SnCdAsP (I2_12_12_1, #24), temperature: 300, mass of: Cd, mass: 76.7 / Boltzmann equation in r2SCAN, with Cd's mass set to 76.7 / off-diagonal share of the phonon thermal conductivity at room temperature from r2SCAN Boltzmann transport with one atomic species assigned a different mass: 0.62 % / four-phonon contribution to the total scattering rate of heat-carrying phonons at room temperature with one element's mass modified (BTE, r2SCAN): 16.7 % / Λ50 at room temperature (phonon BTE, r2SCAN, mass of one element changed): 404.2 nm / a-axis lattice thermal conductivity κ_lat at room temperature with mass substitution on one element (r2SCAN, phonon BTE): 12.65 W/mK / κl,b (300 K, BTE, r2SCAN, mass substitution on one element): 13.83 W/mK / lattice thermal conductivity along the c axis at room temperature (BTE, r2SCAN, one element's mass modified): 13.20 W/mK
AlV5C2 (015) surface (Immm, #71) / DFT (r2SCAN) / surface energy σ: 2.74 J m⁻²
VMnP (Pnma) / DFT (r2SCAN) / modulus of elasticity in shear: 115 GPa / E: 284 GPa
P2Te2O9 (Cc, #9) / G0W0@r2SCAN / computed Eg,dir − Eg (G0W0, no excitonic effects): 0.00 eV
Ba2SrMoO6 (P21/c), bands: hse06, direction: fastest, kelvin: 408, field: 100, length: 50 / ensemble Monte Carlo (on r2SCAN's valleys corrected by HSE06) (remark: with couplings borrowed from higher states) / peak electron drift velocity at 408 K: 0.75 10⁷ cm/s / electric field to reach 90% of the maximum electron drift velocity at 408 K: 880 kV/cm / electron drift velocity reduction from E_peak to 2E_peak (T = 408 K): 8 % / electron drift velocity at 100 kV/cm and 408 K: 0.17 10⁷ cm/s / mean electron energy ⟨E⟩ (F = 100 kV/cm, T = 408 K): 0.070 eV / transient electron drift velocity averaged over the initial 50 nm at 100 kV/cm and 408 K: 0.17 10⁷ cm/s
BiSbTe3 (R3m) / strained cells' stresses (r2SCAN+rVV10) / longitudinal elastic stiffness given to AMSET: 56 GPa
polar orthorhombic zirconium oxide / Boltzmann equation in r2SCAN / fractional contribution of intermode tunnelling to κph at room temperature from the phonon Boltzmann equation in r2SCAN: 5.63 % / κph anisotropy ratio (max/min, 300 K, r2SCAN-BTE): 1.25 / minimum over directions of the lattice thermal conductivity κl at room temperature from r2SCAN Boltzmann transport: 7.78 W/mK / mean relative spectral width of the phonon modes at room temperature from Boltzmann transport theory at the r²SCAN level: 1.87 % / average lattice thermal conductivity at room temperature from the Boltzmann transport equation with r2SCAN: 8.57 W/mK / r2SCAN orientationally averaged lattice thermal conductivity κ_lat for 20 nm grains at room temperature: 4.09 W/mK [experiment: ZrO2 (phase not stated): thermal conductivity = 2.1 W/(m K) (ceramic, 298 K)]
GaBiTeO6 (P312, #149) / DFT (r2SCAN) / LTC in the direction of easiest heat flow at room temperature from the phonon Boltzmann equation at the r2SCAN level: 5.93 W/mK / lattice thermal conductivity enhancement on isotopic purification at room temperature (r2SCAN): 0.44 %
Ga4GeSb2Te (I-42m, #121) / r2SCAN+rVV10 / LTC in the direction of easiest heat flow at room temperature from the phonon Boltzmann equation at the r2SCAN level: 14.04 W/mK
InSiTe3 (P-31m, #162) / r2SCAN with independent particles and HSE06's gap / polarization-dependent absorption edge shift: 0.08 eV / electronic contribution to the relative permittivity at the independent-particle level: 11.92 / maximum theoretical power conversion efficiency (PCE) of a solar absorber layer 500 nm thick: 14.2 % / optical absorption coefficient α at 589 nm: 20.07 per μm
NaFeSnO4 (Pmc21) / r2SCAN+U / modulus of elasticity in shear: 76 GPa / E: 193 GPa
Al2Pd6La3 (Im-3m, #229) / DFT (r2SCAN) / modulus of elasticity in shear: 37 GPa / E: 97 GPa
Sc2AsSe (P6_3/mmc, #194) / r2SCAN, for the best-conducting or the mean polarisation (remark: above a zero of ε1 at 1.27 eV that is too damped to count) / lowest plasmon energy ħω_p (highest-conductivity or averaged polarization): 10.45 eV
Zn2Si2AsP3 (C2, #5) / G0W0@r2SCAN (with r2SCAN's spin-orbit coupling added) / computed smallest direct gap from G0W0 with spin-orbit coupling: 2.03 eV / lowest direct bandgap relative to the fundamental bandgap (one-shot GW with spin-orbit interaction): 0.00 eV
SrCu4Sn2 (I4/mcm) / the Boltzmann equation for a metal (on r2SCAN's electron-phonon coupling, with PBEsol's spin-orbit correction) / electron MFP at room temperature (r²SCAN, incl. SOC correction if any): 12.1 nm / r2SCAN electron-phonon resistivity at room temperature, SOC-corrected where applicable: 15.68 uOhm cm / electrical resistivity of a square nanowire 8 nm wide at room temperature (r2SCAN, with any SOC correction): 22.1 uOhm cm / Drude relaxation time at room temperature (r2SCAN, with any spin-orbit correction): 13.8 fs / electrical resistivity anisotropy ratio (max/min): 1.29 / phonon contribution to the resistivity at room temperature along the best-conducting axis: 13.32 uOhm cm
V3S (I-42m) / DFT (r2SCAN) / volume per atom: 12.5 Å^3/atom [experiment: volume = 12.86 Å³/atom (diffraction)]
AlY2Si2 (Immm, #71) / DFT (r2SCAN) / density: 4.26 g cm⁻³ / signed distance to the hull of all other phases (positive above): -7 meV/atom / E_coh per atom: 5.02 eV per atom / Fermi-level density of states: 0.47 per eV per atom
AlLa3Te6 (Cmc2_1, #36) / r2SCAN+rVV10 / κ_lat along the a axis at room temperature from the phonon Boltzmann equation in r2SCAN: 1.65 W/mK / lattice thermal conductivity along the b axis at room temperature (BTE, r2SCAN): 1.36 W/mK / c-axis lattice thermal conductivity at room temperature from the Boltzmann transport equation with r2SCAN: 1.56 W/mK / Λ at κ_cum/κL = 0.5 (r2SCAN phonon BTE, 300 K): 53.9 nm / isotope-pure κph at room temperature, averaged over directions (BTE, r2SCAN): 1.53 W/mK / τ_4ph⁻¹/τ_tot⁻¹ for heat-carrying modes (r2SCAN-BTE, T = 300 K): 5.1 %
AlZn2CuTe4 (I-42m, #121) / a fit to the RPA's screening (on r2SCAN's bands) / inverse range of the dielectric screening: 1.17 Å⁻¹
Al3FeMn2 (110) surface (P4/mmm, #123) / DFT (r2SCAN) / E_vac − EF: 4.53 eV
WGeAs (110) surface (C2/m, #12) / DFT (r2SCAN) / E_vac − EF: 4.97 eV
In4SnSe8 (R3m) / HSEsol / computed minimum direct band gap: 0.57 eV / computed band gap with SOC: 0.39 eV / density: 5.86 g cm⁻³ / signed distance to the hull of all other phases (positive above): 19 meV/atom
Sc3BiTe2 (R-3m, #166) / DFT (r2SCAN) / hyperbolic bandwidth: 0.00 eV / C* (CIE L*C*h): 8 / CIELAB lightness: 61.3 / CIE a*: 6 / b* value: -6 / minimum plasma energy over polarizations: 2.80 eV
GaFe3Ge2 (20-21) surface (P6/mmm, #191) / DFT (r2SCAN) / surface energy σ: 1.58 J m⁻²
Cd4ZnTe5 (R3m), temperature: 600, bands: hse06, doping: 21 / Boltzmann transport at a constant relaxation time (r2SCAN's bands fitted to HSE06's, without spin-orbit coupling) / maximum n-type power factor at 600 K (τ = 10 fs): 3.5 μW/(cm K²) / (S²σ)_max for electron doping along the highest-PF axis (CRTA, τ = 10 fs, T = 600 K): 3.9 μW/(cm K²) / ratio of the maximum n-type power factor along the best axis to the worst-axis power factor at the same carrier concentration and 600 K: 1.5 / S (p-type, 10²¹ cm⁻³, 600 K, constant τ): 86.8 μV/K / inertial (conductivity) effective mass at 10²¹ holes/cm³ and 600 K: 0.84 m_0 / Fermi surface complexity factor at a hole concentration of 10²¹ cm⁻³ and 600 K: 2.4
Rh7Sr2P6 (101) surface (P-42_1m, #113) / DFT (r2SCAN) / E_vac − EF: 3.80 eV
alpha-nitrate of potash / r2SCAN's bands fitted to HSE06's (with spin-orbit coupling) / HSE06 band gap of the underlying bands, including spin–orbit coupling: 4.96 eV
stannite ZnCu2SiTe4 (I-42m, #121) / r2SCAN+rVV10 / density: 5.79 g cm⁻³ / signed distance to the hull of all other phases (positive above): 11 meV/atom / E_coh per atom: 3.29 eV per atom [experiment: density = 5.77 g/cm³ (stannite, 300 K, X-ray)]
Ga2Mg (P6/mmm, #191) / DFT (r2SCAN) / intermediate principal plasma energy normalized to the largest: 0.94 / integrated solar absorptance A_sol of an optically flat surface: 13 % / visible light transmittance of a film 10 nm thick: 14 % / plasmonic FOM (−Re ε/Im ε) at 250 nm: 3.07 / optical reflectance for 250 nm light: 83 % / difference in %R between polarizations (λ = 250 nm): 13 points
Mo6NaSe8 (R-3, #148) / DFT-PBEsol / volume per atom: 20.2 Å^3/atom [experiment: volume = 20.66 Å³/atom (300 K, diffraction)]
Bi2Ge2S5 (P-3m1) / the Bethe-Salpeter equation for an X-ray absorption spectrum (on r2SCAN's bands) / X-ray absorption cross section at the first maximum of the sulfur K edge from the Bethe–Salpeter equation: 0.47 Mb
LaMg3Ir (P21/m) / DFT (r2SCAN) / incompressibility: 52 GPa